HfZr6In5 (space group P2/m, no. 10) was studied in r²SCAN, where its volume per atom equals 22.1 Å^3/atom. Within r2SCAN+rVV10, LiPbLaCl6 (space group P-31c, no. 163) is found to have a volume per atom of 27.9 Å^3/atom. TaZn8 (space group I4/mmm) was studied in r²SCAN, where its volume per atom equals 14.4 Å^3/atom. When MnSb2O6 (P-31m) is measured, the volume is 12.16 Å³/atom (298 K, diffraction). rosiaite-type MnSb2O6 was studied in r2SCAN+U, where its volume per atom equals 12.2 Å^3/atom. La2Pt4AuSi3 (space group P-4m2, no. 115) was studied in r²SCAN, where its volume per atom equals 19.1 Å^3/atom. KPbScCl6 (space group P-31c, no. 163) was studied in r2SCAN+rVV10, where its volume per atom equals 30.0 Å^3/atom. Na3Y2AcTe6 (space group C2/m, no. 12) was studied in r2SCAN+rVV10, where its volume per atom equals 32.9 Å^3/atom. Within r2SCAN+rVV10, MgB12H12 (space group Cc, no. 9) is found to have a volume per atom of 8.4 Å^3/atom. SrNbGe3 (space group P63/mmc, no. 194) was studied in r²SCAN, where its volume per atom equals 21.2 Å^3/atom. LiSc(CO3)2 (space group R-3) was studied in r²SCAN, where its volume per atom equals 9.8 Å^3/atom. In the lab, BaZnGaF7 (P21/c) shows a volume of 13.11 Å³/atom (295 K, diffraction). BaZnGaF7 (space group P21/c, no. 14) was studied in r²SCAN, where its volume per atom equals 13.1 Å^3/atom. Within r2SCAN+rVV10, BaSrHgSb2 (space group Cmc21, no. 36) is found to have a volume per atom of 34.7 Å^3/atom. Experiment gives Ag3Sn (Pmmn) a volume of 18.49 Å³/atom (diffraction). Within r²SCAN, Ag3Sn (space group Imm2) is found to have a volume per atom of 19.0 Å^3/atom. Within r²SCAN, Sn2P3O10 (space group P21/m, no. 11) is found to have a volume per atom of 14.3 Å^3/atom. SrEuAuBi (space group F-43m) was studied in r2SCAN+rVV10, where its volume per atom equals 29.9 Å^3/atom. Ba3Y4Te8 (space group C2/m, no. 12) was studied in r2SCAN+rVV10, where its volume per atom equals 36.8 Å^3/atom. Li3Sc3TcO8 (space group R-3m, no. 166) was studied in r²SCAN, where its volume per atom equals 10.8 Å^3/atom. Within r²SCAN, KNpN2 (space group C2/m, no. 12) is found to have a volume per atom of 17.5 Å^3/atom. RbK2AuO2 (space group Pnnm, no. 58) was studied in r²SCAN, where its volume per atom equals 23.2 Å^3/atom. Ca4Ni3Ga (space group Pmm2, no. 25) was studied in r²SCAN, where its volume per atom equals 23.0 Å^3/atom. When MnSO4 (Cmcm) is measured, the volume is 12.09 Å³/atom (diffraction). Within r2SCAN+U, MnSO4 (space group C2/c, no. 15) is found to have a volume per atom of 13.3 Å^3/atom. In the lab, Sm2Si2O7 (P41) shows a volume of 12.43 Å³/atom (diffraction). Within r²SCAN, F-Sm2Si2O7 is found to have a volume per atom of 13.5 Å^3/atom. MgAgZn3 (space group P21/m) was studied in r²SCAN, where its volume per atom equals 16.3 Å^3/atom. Experiment gives Na2Sn(C2O4)2 (C2/c) a volume of 12.73 Å³/atom (diffraction). Na2Sn(C2O4)2 (space group C2/c, no. 15) was studied in r²SCAN, where its volume per atom equals 12.6 Å^3/atom.